r2SCAN+D3(BJ) gives Ge2H8N2 (space group No. 14) a calculated band-gap energy of 3.35 eV.
OFR2 predicts that Cd2SnO4 (cadmium orthostannate) (space group No. 12) (remark: doubtful) has a directionally averaged hole effective mass (harmonic mean) of 1.513 m0.
PBEsol+DMFT gives TaCo6Ag5 (space group No. 65) a calculated band-gap energy of 0.00 eV.
PET-OMAD-S (machine-learned potential) gives Ag2Ga2STe3 (space group No. 1) a cell volume per atom of 27.4 Å³/atom.
LDA (VWN) predicts that Zr4TaN4 (space group No. 87) has a calculated band-gap energy of 0.00 eV.
AM05 predicts that CaF2 (calcium fluoride) (space group No. 194) (P = 12 GPa) has a calculated band-gap energy of 6.45 eV. Experimentally, CaF2 (Fm-3m) at ambient pressure has a band gap of 12.0 eV (298 K).
r2SCAN+D3(BJ) gives COS (carbon oxysulfide) (space group No. 160) (P = 1 GPa) a minimum optical phonon frequency ω_min at the Γ point (imaginary modes negative) of 127.6 cm^-1.
PBEsol gives Sc6As4TeS (space group No. 12) (-1% axial strain in the [001] direction) a density of states within about 0.4 eV of the Fermi energy of 0.341 states/eV per atom, a strain energy of 0.852 meV per atom and a tension-positive uniaxial stress of -1.319 GPa.
r2SCAN+D3(BJ) gives Hf3Te2 (space group No. 139) (+2.4% biaxial strain parallel to (001)) a density of states within about 0.2 eV of the Fermi energy of 0.487 states/eV per atom, a strain energy of 19.15 meV per atom and a mean in-plane stress (negative in compression) of 4.863 GPa.
r²SCAN gives MgCdZn2O4 (space group P3m1) a cell volume per atom of 12.9 Å³/atom.
r²SCAN predicts that Cu2CdSnSe4 (space group Pmm2) has a cell volume per atom of 24.7 Å³/atom. Experiment gives Cu2CdSnSe4 (I-42m) a volume of 24.26 Å³/atom (diffraction).
r²SCAN predicts that Ni2GaS4 (space group No. 227) has a density of states within about 0.4 eV of the Fermi energy of 0.712 states/eV per atom, an arithmetic mean of the Voigt and Reuss shear moduli of 33.46 GPa, a Young's modulus E in the Hill approximation of 90.75 GPa, a C11 of 125.5 GPa, a C12 of 95.01 GPa and a C44 of 56.21 GPa.
PET-OMat-S (machine-learned potential) predicts that Mo2Co3Al (space group No. 65) has a cell volume per atom of 12.6 Å³/atom.
SevenNet-l3i5 (machine-learned potential) gives Ir2PtNi (space group No. 123) a cell volume per atom of 14.0 Å³/atom.
PBEsol predicts that NbSn2 (space group No. 70) has a cell volume per atom of 21.9 Å³/atom. When it is measured, the volume is 22.19 Å³/atom (diffraction).
PET-OMAD-S (machine-learned potential) predicts that CuGePS (space group No. 160) has a bulk modulus K of 85 GPa.